DFT results

Calculations on TiCr2 (Fd-3m) (+1% uniaxial strain along [111]) with r²SCAN yield a lattice constant a of 6.832 Å, a density of 6.328 g/cm³, a mean distance to the nearest neighbour of 2.547 Å, a shortest distance from Cr to its first shell of neighbours of 2.405 Å, a longest distance from Cr to its first shell of neighbours of 2.426 Å and a mean transverse strain of -0.312 %. Measurements on unstrained TiCr2 (face-centred cubic, low-temperature form, Fd-3m) find a = 6.94 Å.
Calculations on Fe₄HfSi₃ (P4/mmm) (-1% (001) biaxial strain) with r²SCAN yield a lattice constant a of 3.950 Å, a lattice constant c of 5.758 Å, a density of 8.985 g/cm³, a mean distance to the nearest neighbour of 2.412 Å, a shortest distance from Fe to its first shell of neighbours of 2.378 Å and a longest distance from Fe to its first shell of neighbours of 3.108 Å.
Calculations on rhombohedral barium metatitanate (R3m) (+0.8% (112̄0) biaxial strain) with r²SCAN yield a lattice constant a of 5.710 Å, a lattice constant c of 7.050 Å, a density of 5.869 g/cm³, a mean distance to the nearest neighbour of 2.048 Å, a shortest distance from Ti to its first shell of neighbours of 1.862 Å and a longest distance from Ti to its first shell of neighbours of 2.206 Å. Measurements on unstrained BaTiO3 (R3m) find a = 5.656, c = 6.953 Å (diffraction). Measurements on unstrained BaTiO3 (perovskite, P4mm) find a density of 6 g/cm³ (approximate).
Calculations on AuCaSb (P6₃mc) (uniaxially strained by +2.4% along [11̄00]) with r²SCAN yield a lattice constant a of 4.722 Å, a lattice constant c of 7.976 Å, a density of 7.874 g/cm³, a mean distance to the nearest neighbour of 2.884 Å, a shortest distance from Au to its first shell of neighbours of 2.744 Å and a mean transverse strain of -0.987 %.